Ca3SiO [Pm-3m, cubic] by SevenNet-l3i5 (machine-learned potential) → highest zone-centre vibration of the computed cell 333.7 cm⁻¹
Ga2SeTe2 [Imm2], +2% biaxial strain in the (001) plane by HSE06 hybrid DFT → theoretical band gap 1.85 eV [measured: unstrained Ga2SeTe2 (defect zincblende, vacancies without long-range order, F-43m): band gap 1.27 eV (optical transmission and reflectance)]
VF5 [P4/n, tetragonal], at 3 GPa by rVV10 → lowest optical phonon at the zone centre (negative if imaginary) 97.29 cm⁻¹
Al4P2AsSb [Amm2, orthorhombic], +0.75% biaxial strain in the (001) plane by DFT (PBEsol) → volume 23.3 Å³/atom